Simulation summary

When AlPt₂ [I4/mmm] is calculated with r2SCAN, the electronic DOS in a window of about ±0.2 eV centered on the Fermi energy is 0.353 states/eV per atom.

We ran PBE on a sheet of PbI2 and found that its electron affinity is 3.96 eV.

When SnSi₅ [P2₁/m] is calculated with r²SCAN+rVV10, the computed min. direct gap is 0.428 eV.

When In4AlP4As [Imm2] is calculated with PBE, the a-axis lattice constant is 4.176 angstrom, the cell parameter along the b axis is 4.176 angstrom, the lattice parameter c is 29.54 angstrom, the density is 4.416 g cm⁻³ and the mean nearest-neighbour distance is 2.538 angstrom.

When GeSiO₄ [Pmn2₁] is calculated with PBEsol0, the computed E_gap is 5.97 eV.

We ran PBEsol on SnSi₉ [Imm2] (lattice parameters set to GeSi₉ values) and found that its mean nearest-neighbour distance is 2.335 angstrom and its average Sn-site bond length (4 nearest neighbors) is 2.519 angstrom.

We ran PW91 on LaScO₃ [R3̄c] (lattice parameters set to LaLuO₃ values) and found that its computed E_gap is 3.73 eV. Experiment gives unstrained LaScO3 (Pnma) a band gap of 6.0 eV (onset of optical conductivity).

When Ga₂PAs [Cm] ((010) plane strained biaxially by +2.4%) is calculated with PBEsol, the strain-induced change in total energy is 11.71 meV/atom and the mean in-plane stress σ_∥ (positive = tensile) is 3.646 GPa.

When Na2Au2PbGe [Cm] (+4.5% biaxial strain in the (001) plane) is calculated with PBE+D3(BJ), the electronic DOS in a window of about ±0.2 eV centered on the Fermi energy is 0.281 states/eV per atom.

When K₃NaHg₈ [P3m1] is calculated with PBE, the cell volume per atom is 31.3 Å^3/atom.

When NbPBr [P-6m2] is calculated with PBE+D3(BJ), the minimum optical phonon frequency ω_min at the Γ point (imaginary modes negative) is 28.11 cm⁻¹.

When Hf₃ZrO₈ [P1] is calculated with PBEsol, the formation enthalpy is -3.66 eV per atom.